With r²SCAN, of the electrons alone, at long wavelengths, we obtain for LiTaO2 [P63/mmc] a refr. index of 2.688 and a linear birefringence of 1.106.

With r²SCAN, we obtain for RbK7ZnSn [Ama2] a theoretical band gap of 0.00 eV.

With r²SCAN+rVV10, we obtain for Tl₂Hg₃SeS₃ [No. 9] a magnetic moment of 0.00 μB per atom.

With r²SCAN, we obtain for jadeite (NaAlSi2O6) [C2/c] a magnetic moment of 0.00 μB per atom.

With r²SCAN, with polar phonons by Feynman's polaron, we obtain for Ba₂LuSbO₆ [No. 225] a Fröhlich polaron mass for electrons of 0.538 m_0 and an effective mass of the large hole polaron of 10.187 m_0.

Calculations on Na2AuBi [Cmcm] with HSE06 with spin-orbit coupling yield a SOC-included electronic gap at the HSE06 level of 0.39 eV, an E_inv (HSE06, negative for inverted bands) of 0.41 eV and a topological gap (HSE06) of 0.00 eV.

Calculations on Li₂BeSi [No. 216] with r²SCAN yield a mass per unit volume of 1.80 g cm⁻³, an energy above the convex hull of competing phases of 48 meV atom⁻¹ and a cohesion energy of 3.08 eV/atom.

With r²SCAN+rVV10, we obtain for Tl₂SrCl₄ [No. 123] a mean atomic volume of 27.6 Å³/atom.

Calculations on SrHg₂ [No. 191] with r²SCAN+rVV10 yield a mass per unit volume of 9.75 g cm⁻³, an energy above the convex hull of competing phases of -48 meV atom⁻¹, a cohesion energy of 1.71 eV/atom and a density of states at the Fermi level of 0.55 per eV per atom.

With r²SCAN+rVV10, we obtain for LiAgI₂ [No. 115] a mass per unit volume of 4.60 g cm⁻³, an energy above the convex hull of competing phases of 14 meV atom⁻¹ and a cohesion energy of 2.73 eV/atom.

Calculations on B2 MgTl [No. 221] with linear response in PBEsol yield an electron-phonon interaction constant λ of 0.71.

Calculations on K3Ag3N2 [R-3m] with HSE06 yield a theoretical minimum direct energy gap of 1.74 eV.

With PBEsol, quasi-harmonic to first order, we obtain for NbO [No. 221] an orientationally averaged linear TEC α at T = 300 K (GGA-PBEsol) of 5.2 ×10⁻⁶ K⁻¹, a DFT-PBEsol average linear TEC in the range 300–1000 K of 6.4 ×10⁻⁶ K⁻¹ and a mode-averaged Grüneisen parameter at 300 K calculated with the PBEsol functional of 1.49. Experimentally, NbO (Pm-3m) has a linear thermal expansion coefficient of 4.8 10⁻⁶/K (295 to 1123 K, quoted in a table).

With r²SCAN, we obtain for Ba₂GeC₃H₂ [No. 166] a magnetic moment of 0.00 μB per atom.

With r²SCAN+rVV10, we obtain for TeI₂ [No. 12] a ΔHf of -0.04 eV/atom.

With r²SCAN, we obtain for Ca₃Tl₅Sb [No. 193] a mean atomic volume of 29.8 Å³/atom.